## lithium niobate-type ZnGeO₃
LC-ωPBE results
theoretical band gap E_g: 9.3 eV

## ScZr2Fe, (001) film, about 8 Å thick (on the ordered crystal's own axes), with Mn for the outermost Fe
hybrid DFT (HSE06) results
theoretical band gap E_g: 0.0 eV

## TaNi2Te3 in P21/m
HISS results
theoretical band gap E_g: 0.0 eV

## Zn2NBr in Pna21, (100) surface, 15.5 Å film
hybrid DFT (HSE06) results
theoretical band gap E_g: 2.7 eV
measured: bulk Zn2NBr (Pna21): band gap 3.28 eV